Simulation summary

TASK run on molybdenum ditelluride (P-6m2, no. 187), ultrathin sheet, thickness of 2 layers finished: calculated bandgap = 1.21 eV [experiment: MoTe2 (phase not stated): optical gap = 1.1 eV (monolayer, direct gap)]
HISS+SOC run on CsAc2F7 (Cmmm, no. 65) finished: calculated bandgap = 8.28 eV
DFT-LDA run on BaCaPdAg (C2, no. 5) finished: calculated bandgap = 0.00 eV
DFT (r2SCAN) run on Sr2Cu2ZnO2Se2 (I4/mmm, no. 139) finished: calculated bandgap = 1.15 eV [experiment: band gap = 2.16 eV (powder, diffuse reflectance)]
HISS run on FeCoPt4Ni4 (P4mm), (110) surface, 3.8 Å film finished: calculated bandgap = 0.00 eV
DFT (PBEsol) run on Ru3CoNiAl5 (P4mm, no. 99) finished: calculated bandgap = 0.00 eV
r2SCAN+rVV10 run on SbSe2 (R-3m, no. 166), ultrathin sheet, 1L finished: calculated bandgap = 0.00 eV
DFT (r2SCAN) run on Y5InSe4(001) slab (I4/m, no. 87), 8.7 Å thick layer finished: calculated bandgap = 0.00 eV
HSEsol run on Ta2CrS6 (C2/m, no. 12), ultrathin sheet, 1L finished: calculated bandgap = 0.00 eV
HISS run on ordered ZnS0.25Se0.75(11-20) slab (P3m1, no. 156), 9.8 Å thick layer finished: calculated bandgap = 3.53 eV
r2SCAN+D3(BJ) run on Pt5PdGe2Si (Amm2, no. 38) finished: calculated bandgap = 0.00 eV
r2SCANh run on Zn4SSeTe2 (P-4m2, no. 115) finished: calculated bandgap = 1.98 eV
DD-RSH-CAM run on Be8Se7O (P3m1, no. 156) finished: calculated bandgap = 3.29 eV
hybrid DFT (HSE06) run on Pb4SSeTe2(010) slab (C2/m, no. 12), 4.4 Å thick layer finished: calculated bandgap = 2.00 eV
hybrid DFT (HSE06) run on FrAgS(010) slab (Cmcm, no. 63), 13.7 Å thick layer finished: calculated bandgap = 2.21 eV
hybrid DFT (HSE06) run on MnFe2Ni2(0001) slab (R-3m, no. 166), 8.0 Å thick layer finished: calculated bandgap = 0.00 eV